First-principles data

Within DFT (r2SCAN), a lead-on-indium substitution (Pb_In) in In₂HfSiO₇ in Cm (1 in 6) is found to have an a of 6.650 Å, a length of lattice vector b of 8.850 Å, a unit cell dimension c of 5.218 Å, an avg. dopant–NN distance (6 neighbors) of 2.396 Å and a per-atom volume change ΔV/V0 of 1.377 %. An indium-on-aluminum substitution (In_Al) in MoCo₃Al₂ in P4/mmm (25% In) was studied in DFT (r2SCAN), where its a equals 2.763 Å, its unit cell dimension c equals 9.662 Å, its avg. dopant–NN distance (8 neighbors) equals 2.561 Å and its per-atom volume change ΔV/V0 equals 5.109 %. Within r2SCAN+rVV10, a hafnium-on-molybdenum substitution (Hf_Mo) in α-MoTe₂ (1 in 8) is found to have an a of 3.567 Å, a unit cell dimension c of 14.21 Å, an avg. dopant–NN distance (6 neighbors) of 2.834 Å and a per-atom volume change ΔV/V0 of 1.730 %. Sb substituting for Sn in Pd6SnBi2 in Cm (1 in 4) was studied in DFT (r2SCAN), where its a equals 5.716 Å, its length of lattice vector b equals 5.718 Å, its unit cell dimension c equals 11.03 Å, its avg. dopant–NN distance (12 neighbors) equals 2.836 Å and its per-atom volume change ΔV/V0 equals 0.078 %. Within DFT (PBEsol), Cr substituting for V in Nb3VS6 in P6322 (1 in 4) is found to have an a of 5.716 Å, a unit cell dimension c of 11.98 Å, an avg. dopant–NN distance (6 neighbors) of 2.365 Å and a per-atom volume change ΔV/V0 of -0.347 %. Within DFT (r2SCAN), Ag2InSnTe4 in I-42m is found to have an a of 6.595 Å and a unit cell dimension c of 12.93 Å. Within DFT (r2SCAN), Ni substituting for Cd in chalcopyrite CdGeAs2 in I-42d (1 in 8) is found to have an a of 5.928 Å, a unit cell dimension c of 11.24 Å, an avg. dopant–NN distance (4 neighbors) of 2.369 Å and a per-atom volume change ΔV/V0 of -2.370 %. Within DFT (PBEsol), CaGe2O5 in P-1 is found to have an a of 5.419 Å, a length of lattice vector b of 5.553 Å, a unit cell dimension c of 6.889 Å, a mass per unit volume of 4.836 g/cm3, a mean nearest-neighbor separation of 1.844 Å and a mean interatomic distance between calcium and its 8 nearest neighbouring atoms of 2.473 Å. As measured, it has c = 6.862 Å (powder X-ray diffraction, on the paper's own axes). As measured, CaGe2O5 (phase not stated) has a density of 4.86 g/cm³.